crystal  space group  system  method  calculated minimum direct band gap [eV]  experiment
Sb3Cl14Br  I4/m, No. 87  on the lattice of P3Cl14Br  r2SCAN0  2.422  -
C26H10N4  P-1, No. 2  at 4 GPa  r2SCAN+D3(BJ)  0.483  -
C6Cl4O6Ru2  C2/m  at 2 GPa  r2SCAN+rVV10  2.935  -
ZnIn2Se4 (zinc indium selenide)  R3m, No. 160  -  HSE06+D3  0.814  ZnIn2Se4 (alloy, I-42m): smallest direct gap 1.82 eV
C6H6In2F2O4  P-1, No. 2  -  HSE06+D3  4.492  -
Zn2Al3GaTe8  C2, No. 5  -  PBEsol0  3.027  -
Zr2Sn3S2Se8  P3m1, No. 156  -  LC-ωPBE  6.185  -
KCdPS4  I-4  -  hybrid DFT (HSE06)  4.245  -